First-principles data

Within PET-OMAD-S (machine-learned potential), SiP₂O₇ (No. 176) is found to have a V/N of 11.8 Å3/atom. In experiments on SiP2O7 (P21/c), the volume is 10.88 Å³/atom (diffraction).
Within DFT-PBEsol, NaTiO₃ (No. 99) is found to have a V/N of 13.1 Å3/atom.
Within PET-MAD-S 1.6 (machine-learned potential), GaAl₂PAs₂ (No. 156) (uniaxially strained by +0.75% along [0001]) is found to have a V/N of 22.1 Å3/atom.
Within DFT-r2SCAN, ZrTa₅C₆ (No. 164) (ε_biax = -2% in the (0001) plane) is found to have a V/N of 11.1 Å3/atom.
Within PBE+U, CsV4O8 (Cm) is found to have a V/N of 12.3 Å3/atom.
HgZn4S3Se2 (Cm) was studied in WC, where its V/N equals 22.0 Å3/atom.
Within DFT-r2SCAN, PbZrO₃ (No. 99) is found to have a V/N of 14.6 Å3/atom. As measured, PbZrO3 (Pbam) has a volume of 14.25 Å³/atom (300 K, diffraction).
Ga₃PAs₂ (No. 44) was studied in DFT (LDA), where its V/N equals 21.3 Å3/atom.
Within DFT (LDA), LiAsF₆ (No. 148) (uniaxially strained by -1% along [112̄0]) is found to have a V/N of 10.4 Å3/atom.
Within DFT-PBEsol, LiNbO₃ (No. 12) (uniaxially strained by -1.6% along [010]) is found to have a V/N of 11.8 Å3/atom. In the lab, unstrained LiNbO3 (R3c) shows a volume of 10.55 Å³/atom (diffraction).
Within MACE-MPA-0+D3(BJ) (machine-learned potential), SnO2 (P6422) is found to have a V/N of 22.5 Å3/atom. Measurements on SnO2 (P42/mnm) find a volume of 11.92 Å³/atom (diffraction).
InGaSTe (Fmmm) (at 3 GPa) was studied in DFT-r2SCAN (remark: doubtful: the k-mesh, or the interpolation on it, may be too coarse), where its V/N equals 25.2 Å3/atom.
Within DFT-PBE, matlockite-type CaFCl is found to have a V/N of 17.7 Å3/atom. Measurements on it find a volume of 17.23 Å³/atom (diffraction).
Within DFT (LDA), WMoTe4 (P-6m2) is found to have a V/N of 23.8 Å3/atom.
Within PBE+D3(BJ), Pt₂TeSe₃ (No. 10) (ε_biax = +2% in the (001) plane) is found to have a V/N of 21.2 Å3/atom.
Within DFT-PBE, Y2ScBN4 (Pmm2) is found to have a V/N of 14.0 Å3/atom.
Within DFT-PBE, V₂CN (No. 123) (ε_biax = -0.8% in the (110) plane) is found to have a V/N of 8.7 Å3/atom.
Within DFT-PBE, YInBN3 (I4mm) is found to have a V/N of 13.5 Å3/atom.
Within PET-OMAD-S+D3(BJ) (machine-learned potential), Hg₆S₂Se₃Te (No. 156) (ε_biax = +2% in the (0001) plane) is found to have a V/N of 28.1 Å3/atom.
MgCdS2 (R3m) was studied in RPBE, where its V/N equals 25.7 Å3/atom.
Within DFT-PBE, NiGe (No. 191) is found to have a V/N of 14.4 Å3/atom. When NiGe (Pnma) is measured, the volume is 13.40 Å³/atom (diffraction).
Sb₂O₄Se (No. 12) (external pressure of 6 GPa) was studied in WC, where its V/N equals 21.0 Å3/atom.
Within GFN1-xTB (tight binding), B₄N₃P (No. 8) is found to have a V/N of 7.4 Å3/atom.
Within DFT-PBE, NbZrCrN₃ (No. 107) (ε_biax = -0.5% in the (001) plane) is found to have a V/N of 10.8 Å3/atom.